Calculated properties

| formula | symmetry | measured | functional | result |
|---|---|---|---|---|
| Na$_{4}$Ag$_{2}$PSb | Amm2 | - | DFT-r2SCAN | cell length a 5.640 angstrom; cell parameter along the b axis 8.955 angstrom; c lattice constant 7.565 angstrom; ρ 4.002 g/cc; mean nearest-neighbor separation 2.786 angstrom |
| KH$_{2}$N | P2$_{1}$/m | a = 4.586, b = 3.904, c = 6.223 Å (on the paper's own axes), density = 1.64 g/cm³ (298 K) | DFT-PBEsol | cell length a 4.526 angstrom; cell parameter along the b axis 3.699 angstrom; c lattice constant 6.121 angstrom; ρ 1.801 g/cc; mean nearest-neighbor separation 1.463 angstrom; conventional-cell β 97.46 degrees |